Calculated properties

[PET-OMat-S (machine-learned potential)] Ge5SiSn2 in No. 156: heat of formation = 0.1 eV/atom
[DFT-r2SCAN] Ge7Sn3 in Imm2 (remark: doubtful: it includes the strain energy of another functional's geometry): heat of formation = 0.0 eV/atom
[DFT (LDA)] CdPb3S6Sn2 in No. 65 (remark: doubtful: it includes the strain energy of another functional's geometry): heat of formation = -0.5 eV/atom
[DFT-PBE] CaI2, freestanding sheet: heat of formation = -1.9 eV/atom
[DFT-PBEsol] Al2La3O9Ru in No. 123 (remark: doubtful: it includes the strain energy of another functional's geometry): heat of formation = -3.0 eV/atom
[PET-MAD-S 1.6 (machine-learned potential)] AgAlCu2 in No. 156: heat of formation = -0.1 eV/atom
[revTPSS] Co2NiPd in No. 65 (remark: doubtful: it includes the strain energy of another functional's geometry): heat of formation = 0.1 eV/atom
[PET-MAD-S 1.6 (machine-learned potential)] AgInTe2 in No. 160: heat of formation = -0.3 eV/atom; vs measured: AgInTe2 (I-42d): formation enthalpy -115 kJ/mol (at 298 K, by electromotive force measurements)
[DFT-PBEsol] AlInN3Sc in No. 156: heat of formation = -1.0 eV/atom
[revTPSS] Si2TaZr in No. 26 (remark: doubtful: it includes the strain energy of another functional's geometry): heat of formation = -0.8 eV/atom
[DFT-PBE] HfO6Sn2Zr in No. 160 (remark: doubtful: it includes the strain energy of another functional's geometry): heat of formation = -2.5 eV/atom
[PET-OMAD-S (machine-learned potential)] Ge7Pb in No. 156: heat of formation = 0.1 eV/atom